MgIn2GeN4 (Pc, No. 7) | r2SCANh | mean atomic volume 13 Å3/atom
Mn2BiTe (I4/mmm) | DFT-r2SCAN | ΔHf -0.2 eV/atom
Ba3Sc2Ir2O12 (Pn-3m) | DFT-r2SCAN | mean atomic volume 14 Å3/atom
Na4Ga3Si3O12Br (P-43n, No. 218) | DFT-HSE06 | theoretical electronic band gap 5.7 eV
SiTe2 (Fdd2, No. 43), temperature: 900, bands: hse06, carriers: electrons, doping: 19 | phonons at Γ and the response to a field (r2SCAN) | static dielectric constant εs (AMSET input) 8.4 | effective polar-mode energy Epo 19 meV
Ba2ZrON2 (P4/nmm, No. 129), gap: HSE06, wavelength: 193, period: 100, width: 30, height: 150 | r2SCAN with the gap of HSE06, with independent particles | film refractive index at 193 nm 2.39 | imaginary refractive index k of the film at 193 nm 1.06
(100) ordered Hf1.5Ti0.5Ni surface (Fd-3m, No. 227), ISPIN = 1 | DFT-r2SCAN | work function 3.6 eV
CuBO2 delafossite | r2SCAN+U | mean atomic volume 8 Å3/atom
HgCdAsBr (Pmma) | r2SCAN+rVV10 | average effective mass of the heavier carrier 0.51 m0
TlGeTe2 (P21/c, No. 14) | r2SCAN+rVV10 | G 11 GPa | Young modulus 27 GPa
triclinic FeVO4 (P-1, No. 2) | r2SCAN+U | mean atomic volume 13 Å3/atom; vs experiment: volume 12.85 Å³/atom (diffraction)
CoNiGe4 (P4/mmm), (201) surface, no spin | DFT-r2SCAN | surface energy per unit area 1.1 J m-2